Calculated properties

monoclinic HfNbO₄ [C2/m, no. 12] was studied in SevenNet-0+D3(BJ) (machine-learned potential), where its volume equals 14.1 Å³ per atom.
Within r2SCAN meta-GGA, trigonal In₆Sb₅N [P31m, no. 157] (-2.4% isotropic strain within the (0001) plane) is found to have a volume of 29.8 Å³ per atom.
Within MACE-MPA-0 (machine-learned potential), monoclinic ordered CaBr₁.₅Cl₀.₅ [Pm, no. 6] (+2.4% strain applied along the [001] axis) is found to have a volume of 33.0 Å³ per atom.
trigonal CuPd₂AuSn₂ [P3̄m1, no. 164] (pressurized to 10 GPa) was studied in r2SCAN meta-GGA, where its volume equals 16.0 Å³ per atom.
layered perovskite Sr2MoO4 [I4/mmm] (at 12 GPa) was studied in SevenNet-l3i5 (machine-learned potential), where its volume equals 13.8 Å³ per atom.
monoclinic HfWO₅ [Pm, no. 6] was studied in PET-OMAD-S (machine-learned potential), where its volume equals 13.6 Å³ per atom.
Within RPBE, cubic manganese hexafluorozirconate is found to have a volume of 18.5 Å³ per atom.
Within DFT (PBE), Rh2Ni3Al10 [P4/mmm] (+3% biaxial strain in the (001) plane) is found to have a volume of 16.8 Å³ per atom.
14H-silicon carbide (+1.5% isotropic strain within the (101̄0) plane) was studied in CHGNet 0.3.0 (machine-learned potential), where its volume equals 10.6 Å³ per atom. In the lab, unstrained SiC (P3m1) shows a volume of 10.35 Å³/atom (diffraction).
CdZn3S2Te2 [Cmm2] (+1.5% uniaxial strain along [001]) was studied in r2SCAN meta-GGA, where its volume equals 25.4 Å³ per atom.
Within MACE-MPA-0 (machine-learned potential), rhombohedral In₃Al₄P₄As₃ [R3m, no. 160] is found to have a volume of 24.2 Å³ per atom.
Within DFT (PBE), cubic TaGe [F4̄3m, no. 216] is found to have a volume of 25.2 Å³ per atom.